Calculated properties

## Al2InGaO6 [R3]
PET-OMAD-S+D3(BJ) (machine-learned potential) results
mean atomic volume: 10 Å3/atom

## Co3Pd2Ni2 [R3m]
EAM (force field) results
mean atomic volume: 12 Å3/atom

## cubic PtV3 [Pm-3n]
PET-MAD-S 1.6 (machine-learned potential) results
mean atomic volume: 14 Å3/atom
experiment: volume = 13.95 Å³/atom (diffraction)

## tetragonal Mn3RuSr8O16 [I4/mmm]
PBE+U results
mean atomic volume: 14 Å3/atom